Calculated properties

alpha-Sr2VO4 by mBEEF -> theoretical Eg 0.0 eV [experiment: Sr2VO4 (I4/mmm): band gap = 0.2 eV (film, optical conductivity)]
Ba2Zn4Al2SiGe in Amm2, -1.5% uniaxial strain along [001] by r²SCAN -> unit-cell edge length a 6.369 Å, cell parameter along the b axis 6.401 Å, c lattice constant 10.60 Å, density 5.308 g/cm³, mean distance to the closest neighbouring atom 2.751 Å, shortest Ge–neighbor distance in the first coordination shell 2.612 Å
AgB in P-3m1, on the lattice of PtB by LAK -> mean density of states in a window of roughly ±0.2 eV centred on EF 0.341 states/eV per atom, avg. Fermi velocity vF 7.375 10⁵ m/s
Hf2SnPtS8 in P3m1 by rVV10 -> formation energy -1.1 eV per atom
SbO2 in C2/m by rVV10 (remark: without LO-TO splitting) -> top zone-centre optical mode 782 cm-1
AgGeSeS2 in C2/m, +1.5% biaxial strain in the (001) plane by rVV10 -> mean density of states in a window of roughly ±0.2 eV centred on EF 0.581 states/eV per atom, strain-induced change in total energy 1.465 meV atom⁻¹, average of the two in-plane principal stresses (tension taken as positive) 0.689 GPa
Fr2AsOCl4F in I4mm, -2.4% uniaxial strain along [001] by PET-MAD-S 1.6 (machine-learned potential) -> frequency of the lowest Γ-point optical mode (negative values denote imaginary frequencies) -40.21 cm-1
RuRh2Zn in P4/mmm by r²SCAN -> density 11.44 g/cm³, mean distance to the closest neighbouring atom 2.649 Å, unit-cell edge length a 2.727 Å, c lattice constant 7.267 Å, Zn-site bond length averaged over the 12 nearest neighbours 2.675 Å
CaAgP in P63/mmc by r²SCAN -> atomic volume 21 Å^3/atom [experiment: CaAgP (P-62m): volume = 19.93 Å³/atom (diffraction)]
Sr2Ca2SiGeO8 in C2 by GGA-PBEsol -> direction-averaged optical dielectric constant 3.258, long-wavelength index of refraction (isotropic average) 1.805
Mg5CdO6 in P-3m1, on the lattice of Mg5ZnO6 by rSCAN -> theoretical Eg 3.5 eV
GeSiS4 in I-4 by HSE -> atomic volume 23 Å^3/atom